DFT results

1. rock-salt BaSe in #225: DFT (r2SCAN) density 4.890 g/cm³, mean distance to the nearest neighbour 3.324 Å, lattice constant a 6.648 Å, mean distance from Ba to its 6 nearest neighbours 3.324 Å; vs measured: density 5.02 g/cm³ (cubic, 298 K), a = 6.6 Å (cubic, 298 K)
2. Ca₂AuPd in #123: DFT (r2SCAN) density 7.063 g/cm³, mean distance to the nearest neighbour 3.082 Å, lattice constant a 5.013 Å, lattice constant c 3.588 Å, mean distance from the Pd site to its 8 nearest neighbours 3.082 Å
3. InSb₃Se₂Te₄ in #160: r²SCAN+D3(BJ) density 6.255 g/cm³, mean distance to the nearest neighbour 2.951 Å, lattice constant a 4.191 Å, lattice constant c 60.13 Å, mean distance from the In site to its 6 nearest neighbours 2.914 Å
4. In₃BP₄ in #38: DFT (r2SCAN) density 4.537 g/cm³, mean distance to the nearest neighbour 2.274 Å, lattice constant a 3.944 Å, lattice constant b 7.886 Å, lattice constant c 11.28 Å, mean distance from the In site to its 4 nearest neighbours 2.524 Å
5. LiCaAs in #129: DFT (r2SCAN) density 2.374 g/cm³, mean distance to the nearest neighbour 2.603 Å, lattice constant a 5.105 Å, lattice constant c 6.545 Å, mean distance from the Li site to its first shell of neighbours 2.451 Å
6. Ni4GaAlSn2 in Pmmm: DFT (PBEsol) density 8.668 g/cm³, mean distance to the nearest neighbour 2.599 Å, lattice constant a 3.111 Å, lattice constant b 4.179 Å, lattice constant c 8.384 Å, mean distance from the Ni site to its 8 nearest neighbours 2.607 Å
7. NaLiHgF₆ in #149: DFT (r2SCAN) density 4.829 g/cm³, mean distance to the nearest neighbour 2.052 Å, lattice constant a 5.329 Å, mean distance from the Na site to its 6 nearest neighbours 2.297 Å
8. Mg3BeAs2O in P4/mmm: hybrid DFT (HSE06) density 3.146 g/cm³, mean distance to the nearest neighbour 2.072 Å, lattice constant a 3.788 Å, lattice constant c 9.113 Å, mean distance from the As site to its first shell of neighbours 2.031 Å
9. α-NaFeO2-type SrHfN₂: DFT (r2SCAN) density 8.586 g/cm³, mean distance to the nearest neighbour 2.345 Å, lattice constant a 3.336 Å, lattice constant c 17.71 Å, mean distance from the Sr site to its 6 nearest neighbours 2.627 Å; vs measured: a = 3.345, c = 17.678 Å (powder X-ray diffraction)
10. Ag₂AlGaS₃Te in #1: DFT (r2SCAN) density 4.751 g/cm³, mean distance to the nearest neighbour 2.384 Å, lattice constant a 5.796 Å, lattice constant b 6.038 Å, lattice constant c 6.687 Å, mean distance from Al to its 3 nearest neighbours 2.269 Å
11. LuInSe2 in Amm2: DFT (PBEsol) density 8.208 g/cm³, mean distance to the nearest neighbour 2.767 Å, lattice constant a 4.193 Å, lattice constant b 3.941 Å, lattice constant c 10.96 Å, mean distance from the Lu site to its 9 nearest neighbours 3.013 Å
12. Ta₄GaGeC₂ in #187: DFT (r2SCAN) density 13.04 g/cm³, mean distance to the nearest neighbour 2.327 Å, lattice constant a 3.187 Å, lattice constant c 12.89 Å, mean distance from the Ge site to its 12 nearest neighbours 2.940 Å
13. TiRhAu in #15: DFT (r2SCAN) density 12.37 g/cm³, mean distance to the nearest neighbour 2.628 Å, lattice constant a 4.938 Å, lattice constant b 8.253 Å, lattice constant c 4.906 Å, β of the conventional cell 111.0 °
14. zinc-blende CdS in #216, +2% [001] uniaxial strain: DFT (r2SCAN) density 4.713 g/cm³, mean distance to the nearest neighbour 2.548 Å, shortest distance from Cd to its first shell of neighbours 2.548 Å, longest distance from Cd to its first shell of neighbours 2.548 Å, mean transverse strain -0.851 %; vs measured: unstrained CdS (cubic, F-43m): density 4.82 g/cm³
15. SrSe₃ in #113: hybrid DFT (HSE06) density 5.149 g/cm³, mean distance to the nearest neighbour 2.593 Å, lattice constant a 7.180 Å, lattice constant c 4.060 Å, mean distance from the Se site to its first shell of neighbours 2.369 Å
16. Ti5Te in C2/m: DFT (r2SCAN) density 5.729 g/cm³, mean distance to the nearest neighbour 2.814 Å, lattice constant a 9.823 Å, lattice constant b 3.699 Å, lattice constant c 6.157 Å, β of the conventional cell 108.0 °
17. RuAl in #141: DFT (r2SCAN) density 7.737 g/cm³, mean distance to the nearest neighbour 2.539 Å, lattice constant a 3.591 Å, lattice constant c 8.523 Å, mean distance from the Al site to its 12 nearest neighbours 2.704 Å; vs measured: RuAl (CsCl type (B2), Pm-3m): density 7.87 g/cm³ (theoretical density)
18. NaKZnS₂ in #156: hybrid DFT (HSE06) density 2.593 g/cm³, mean distance to the nearest neighbour 2.643 Å, lattice constant a 4.736 Å, lattice constant c 6.317 Å, mean distance from the K site to its 7 nearest neighbours 3.035 Å
19. HfPdSi in #62: DFT (PBEsol) density 11.01 g/cm³, mean distance to the nearest neighbour 2.547 Å, lattice constant a 6.523 Å, lattice constant b 3.848 Å, lattice constant c 7.521 Å, mean distance from the Pd site to its 4 nearest neighbours 2.488 Å; vs measured: a = 6.57, b = 3.874, c = 7.565 Å (diffraction, on the paper's own axes)
20. PdZr₂ in #140: DFT (r2SCAN) density 7.934 g/cm³, mean distance to the nearest neighbour 2.808 Å, lattice constant a 6.682 Å, lattice constant c 5.417 Å, mean distance from the Zr site to its 15 nearest neighbours 3.256 Å; vs measured: PdZr2 (amorphous): density 7.84 g/cm³ (melt-spun metallic glass, nominal composition)
21. GaAl₂BSb₄ in #38: DFT (r2SCAN) density 4.891 g/cm³, mean distance to the nearest neighbour 2.488 Å, lattice constant a 4.189 Å, lattice constant b 8.405 Å, lattice constant c 11.99 Å, mean distance from the Sb site to its first shell of neighbours 2.543 Å
22. MgTe in F-43m, +2.4% biaxial strain in the (001) plane: DFT (r2SCAN) density 3.690 g/cm³, mean distance to the nearest neighbour 2.813 Å, shortest distance from Mg to its first shell of neighbours 2.813 Å, longest distance from Mg to its first shell of neighbours 2.813 Å, strain normal to the (001) plane -3.370 %; vs measured: unstrained MgTe (wurtzite, P63mc): density 3.85 g/cm³
23. FeCo3Pt2 in P2/m: DFT (PBEsol) density 14.00 g/cm³, mean distance to the nearest neighbour 2.510 Å, lattice constant a 4.452 Å, lattice constant b 2.632 Å, lattice constant c 6.308 Å, β of the conventional cell 92.04 °
24. MgZn₇S₆O₂ in #156: DFT (r2SCAN) density 4.171 g/cm³, mean distance to the nearest neighbour 2.122 Å, lattice constant a 7.331 Å, lattice constant c 6.041 Å, mean distance from O to its 4 nearest neighbours 2.015 Å, mean distance from S to its 4 nearest neighbours 2.341 Å